{"formula": "monoclinic C7H10O5", "sg": "P2_1, No. 4", "xc": "r2SCAN+D3(BJ)", "lattice constant a [Å]": 5.167, "lattice constant c [Å]": 9.621, "density [g/cm³]": 1.514, "mean distance to the nearest neighbour [Å]": 1.144, "β of the conventional cell [°]": 93.65, "shortest distance from O to its first shell of neighbours [Å]": 0.988}
{"formula": "orthorhombic Mn3NP", "sg": "Cmcm, No. 63", "case": "ferromagnetically ordered", "xc": "r2SCAN", "lattice constant a [Å]": 3.037, "lattice constant b [Å]": 9.747, "lattice constant c [Å]": 7.374, "density [g/cm³]": 6.383, "mean distance to the nearest neighbour [Å]": 2.068}
{"formula": "MnFe", "sg": "P-3m1", "xc": "r2SCAN", "lattice constant a [Å]": 3.830, "lattice constant c [Å]": 4.833, "density [g/cm³]": 8.988, "mean distance to the nearest neighbour [Å]": 2.280}
{"formula": "monoclinic AgSbS16F6", "sg": "C2/c, No. 15", "case": "under 1.5 GPa", "xc": "r2SCAN+D3(BJ)", "lattice constant a [Å]": 16.66, "lattice constant b [Å]": 7.651, "lattice constant c [Å]": 15.20, "density [g/cm³]": 3.009, "mean distance to the nearest neighbour [Å]": 2.027, "shortest distance from Sb to its first shell of neighbours [Å]": 1.889, "experimental value": "AgSbS16F6 (C2/c): a = 17.535, b = 7.846, c = 15.675 Å (single crystal, single-crystal X-ray diffraction, on the paper's own axes)"}
{"formula": "trigonal Ag2ClI", "sg": "P3m1, No. 156", "xc": "PBEsol", "lattice constant a [Å]": 4.387, "lattice constant c [Å]": 7.061, "density [g/cm³]": 5.335, "mean distance to the nearest neighbour [Å]": 2.617, "shortest distance from Ag to its first shell of neighbours [Å]": 2.548, "longest distance from Ag to its first shell of neighbours [Å]": 2.777}
{"formula": "C6H4ClNO2", "sg": "P-1", "case": "at 3 GPa", "xc": "HSE06+D3", "lattice constant a [Å]": 3.525, "lattice constant b [Å]": 5.532, "lattice constant c [Å]": 14.14, "density [g/cm³]": 1.942, "mean distance to the nearest neighbour [Å]": 1.194, "shortest distance from C to its first shell of neighbours [Å]": 1.078, "experimental value": "C6H4ClNO2 (P-1): a = 3.741, b = 5.761, c = 14.737 Å (single crystal, 90 K, single-crystal X-ray diffraction, on the paper's own axes)"}
{"formula": "trigonal Hg3Mg5S7Se", "sg": "P3m1, No. 156", "xc": "r2SCAN", "lattice constant a [Å]": 4.112, "lattice constant c [Å]": 26.58, "density [g/cm³]": 4.382, "mean distance to the nearest neighbour [Å]": 2.480, "shortest distance from Se to its first shell of neighbours [Å]": 2.526, "longest distance from Se to its first shell of neighbours [Å]": 2.667}
{"formula": "rhombohedral Ge3Si4C3", "sg": "R3m, No. 160", "case": "under 6 GPa", "xc": "r2SCAN", "lattice constant a [Å]": 3.364, "lattice constant c [Å]": 43.70, "density [g/cm³]": 4.261, "mean distance to the nearest neighbour [Å]": 1.968, "shortest distance from Ge to its first shell of neighbours [Å]": 2.047, "longest distance from Ge to its first shell of neighbours [Å]": 2.375}